Simulation summary

## Ba2AgZn (Amm2, No. 38)
r2SCAN meta-GGA results
volume: 36 Å³/atom

## Au5Ga (P2_1/m, No. 11)
r2SCAN meta-GGA results
volume: 18 Å³/atom

## FrLa(CO3)2 (C2/c, No. 15)
r2SCAN meta-GGA results
volume: 16 Å³/atom

## C6H18Cl2O6P2Pd (Cc, No. 9)
r2SCAN+rVV10 results
volume: 10 Å³/atom
lab value: volume 10.82 Å³/atom (125 K, diffraction)

## Cu2IrCl8 (P-1, No. 2)
r2SCAN+rVV10 results
volume: 22 Å³/atom

## Ca6Cu16N (Im-3m, No. 229)
r2SCAN meta-GGA results
volume: 16 Å³/atom

## MgPd3P (P2_1/c, No. 14)
r2SCAN meta-GGA results
volume: 16 Å³/atom

## MnPt3 (Cmmm, No. 65)
r2SCAN meta-GGA results
volume: 15 Å³/atom
lab value: MnPt3 (Pm-3m): volume 14.80 Å³/atom (diffraction)